| compound | space group | case | experimental value | functional | remark | result |
|---|---|---|---|---|---|---|
| Nb₃AuN | R-3m, No. 166 | - | - | r²SCAN | - | unit-cell parameter a 6.001 Å; cell length c 7.338 Å |
| HfRh2Al5 | I4/mmm | (100) surface, 8.1 Å film | - | HSE | doubtful: it includes the strain energy of another functional's geometry | E_surf 2.03 J/m^2 |
| LaFe4Cu3O12 | Im-3 | neutral La-on-Cu antisite, 40-atom cell | - | r²SCAN | doubtful | average outward movement of the atoms coordinating the defect site 0.326 Å; maximum host-atom displacement Δr_max 0.328 Å |
| Mg₄SnTeSe₄ | Cm, No. 8 | - | - | vdW-DF2 | doubtful: it includes the strain energy of another functional's geometry | mixing energy relative to Mg₄SnTe₅ and Mg₄SnSe₅ in the Imm2 structure 19.72 meV/atom |
| RbSnCl3 | P21/m | - | - | r²SCAN | doubtful | harmonic mean of the directional hole effective masses 1.138 m_0 |
| C15 TiCr₂ | - | antimony substitutional on titanium, 1 of 8 replaced | - | mBEEF | - | electronic density of states near the Fermi level (within about 0.4 eV) 0.630 states/eV per atom |
| GaS | R-3m, No. 166 | - | GaS (3-layer polytype, R-3m): band gap 2.55 eV (film, room-temperature photoluminescence) | r2SCAN0 | - | theoretical widest band gap in the vicinity of the Fermi level 3.286 eV; theoretical energy gap between occupied and unoccupied states 3.286 eV |
| antiperovskite Co₄N | - | - | Co4N (Pm-3m): ordered moment 1.48 μB (film, for Co, 300 K, XMCD) | AM05 | - | electronic density of states near the Fermi level (within about 0.4 eV) 1.259 states/eV per atom; spin polarization near the Fermi level -72.23 %; largest on-site spin moment 1.908 μB |
| SnHg₃S₄ | P-43m, No. 215 | - | - | r2SCAN+rVV10 | doubtful: it includes the strain energy of another functional's geometry | formation enthalpy -0.19 eV atom⁻¹ |
| ZrNbSb | Pnma, No. 62 | - | - | mBEEF | doubtful: it includes the strain energy of another functional's geometry | formation enthalpy -0.64 eV atom⁻¹ |
| Ti₆Al₂O | - | thin film exposing the (0001) face, thickness: approx. 9 Å, indexing: ordered cell, substitution: Sn for outermost Ti | - | GGA-PBEsol | - | average distance from each atom to its closest neighbor 2.414 Å; thickness t measured between outermost atomic centres 8.780 Å; shortest interatomic distance between a substituted site and the remainder of the film 2.969 Å |
| Al₄ZrSiO₁₀ | Amm2, No. 38 | - | - | GGA-PBEsol | - | harmonic mean of the directional hole effective masses 1.285 m_0; VRH shear modulus G 90.81 GPa; Hill Young's modulus E_H 235.5 GPa; largest normal-mode wavenumber at the simulation cell's Brillouin-zone center 908.4 cm-1; Poisson's ratio ν_H in the Hill approximation 0.297; polycrystalline longitudinal elastic wave velocity v_l 8.934 km/s |
| NiAu₃ | P4/mmm, No. 123 | - | - | HSE | doubtful: the average over energy may be far from the value at the Fermi level itself, and can even change the other way | electronic density of states near the Fermi level (within about 0.4 eV) 0.440 states/eV per atom |
| TiNb₅Co₈Ag₂ | P2/m, No. 10 | - | - | GGA-PBEsol | - | formation enthalpy -0.07 eV atom⁻¹ |
| Th3P4-type Np₃As₄ | - | - | a = 8.516 Å (Th3P4 type) | GGA-PBEsol | - | unit-cell parameter a 8.354 Å |
| LiYS2 | I41/amd | (100) surface, 10.8 Å film | - | r2SCAN+rVV10 | - | electron affinity χ 3.17 eV |
| Na₂Nb₂Se₃S | P3m1, No. 156 | - | - | WC | - | harmonic mean of the directional hole effective masses 0.711 m_0 |
| TaPtIn | F-43m | - | - | r²SCAN | - | polycrystalline longitudinal elastic wave velocity v_l 4.486 km/s; isotropic aggregate V_S 2.320 km/s; Debye temperature Θ_D from the average sound velocity 284.5 K |
| CdO | P3m1, No. 156 | indium substitutional on cadmium (site 2 of 6), 1 of 24 replaced | - | BEEF-vdW | doubtful: it includes the strain energy of another functional's geometry | substitution energy -1.22 eV |
| Mg2MnPd3 | P-3m1 | (10-10) surface, 7.6 Å film | - | GGA-PBEsol | not the ground state | theoretical electronic band gap 0.00 eV |
| BaZnTiSe4 | - | (100) film, about 12 Å thick (on the ordered crystal's own axes), with Te for the outermost Se | - | HISS | - | ionization potential 6.43 eV |
| (010)-oriented La₂YIn₃Te₆ surface | C2/m, No. 12 | 6.7 Å thick layer | - | GGA-PBEsol | - | E_surf 0.58 J/m^2 |
| Y₃PdAg₂ | P4/mmm, No. 123 | platinum substitutional on palladium, 1 of 4 replaced | - | HSE | - | electronic density of states near the Fermi level (within about 0.4 eV) 0.589 states/eV per atom |
| Rb₂Pt₄SeS₅ | Cm, No. 8 | - | - | HSE | - | formation enthalpy -0.83 eV atom⁻¹ |